Computed values

a rutile titanium dioxide(100) slab (6.9 Å film) was studied in HSEsol, where its ionization energy equals 8.95 eV. As measured, TiO2 (P42/mnm) has an ionisation energy of 7.57 eV (single crystal, (001) face, UPS work function plus XPS valence-band edge).

Within PBEsol+D3(BJ), an InGaS₃(112̄0) slab (space group R3c) (6.4 Å film) is found to have an ionization energy of 5.99 eV.

P incorporated on the Te sublattice (P_{Te}) in CdI2-type rhodium ditelluride (1 in 18) was studied in PBE+D3(BJ), where its lattice constant a equals 3.900 Å, its lattice constant c equals 5.272 Å, its mean distance from the doped site to its 3 nearest neighbours equals 2.291 Å and its change in volume per atom equals -0.694 %.

Within vdW-DF-cx, Se incorporated on the As sublattice (Se_{As}) in Ga₃NPAs (space group P3m1) (1 in 4) is found to have a density of states within about 0.4 eV of the Fermi level of 0.083 states/eV per atom.

Within GGA-PBEsol, a Mg₂Sn₂As₃(112̄0) slab (space group R3m) (6.1 Å film) is found to have a work function of 4.19 eV.

Within PET-OMat-S (machine-learned potential), a Fe₂Co(010) slab (space group Fmmm) (9.9 Å film) is found to have a surface energy of 2.39 J/m2.

Within r²SCAN, In₂GaAlP₄ (space group Cm) is found to have a formation energy of -0.49 eV/atom.

Within GGA-PBE, the neutral Si vacancy (V_{Si}) (site 3 of 5) in ordered Si₀.₅Ge₀.₅ (space group Imm2) (30-atom cell) is found to have a computed gap between filled and empty levels of 0.000 eV.

an anatase-type tin dioxide(100) slab (space group I4₁/amd) (6.0 Å film) was studied in LDA, where its surface energy equals 1.28 J/m2.

Hg3Zn3TeS2Se3 (space group P31m) was studied in GGA-PBE, where its bulk modulus equals 48 GPa.

ordered Sn₀.₅Ge₀.₅ (space group C2/m) was studied in GGA-PBEsol, where its lattice constant a equals 10.58 Å, its lattice constant b equals 5.336 Å, its lattice constant c equals 6.419 Å, its density equals 7.019 g/cm³, its mean distance to the nearest neighbour equals 2.748 Å and its β of the conventional cell equals 90.93 °.

a ZrPtGe(110) slab (space group F4̄3m) (8.7 Å film) was studied in HSE, where its ionization energy equals 4.14 eV.

an ordered TiSi₀.₅Ge₀.₅(100) slab (space group C2/m) (8.7 Å film) was studied in r²SCAN, where its density of states within about 0.2 eV of the Fermi level equals 0.661 states/eV per atom.

a VReB₄(112̄0) slab (space group P6̄m2) (7.1 Å film) was studied in MACE-MPA-0 (machine-learned potential), where its surface energy equals 2.76 J/m2.

Within GGA-PBEsol, CuAl₆ (space group C2/m) is found to have a lattice constant a of 11.99 Å, a lattice constant b of 2.779 Å, a lattice constant c of 6.928 Å, a density of 3.463 g/cm³, a mean distance to the nearest neighbour of 2.710 Å and a β of the conventional cell of 110.6 °.

Fe₂CoNi (space group Pmmm) was studied in GGA-PBE, where its density of states within about 0.4 eV of the Fermi level equals 1.054 states/eV per atom, its spin polarisation near the Fermi level equals -49.76 %, its shear modulus (Hill average) equals 61.32 GPa, its Young's modulus (Hill average) equals 165.6 GPa and its largest spin moment on one atom equals 2.607 μB.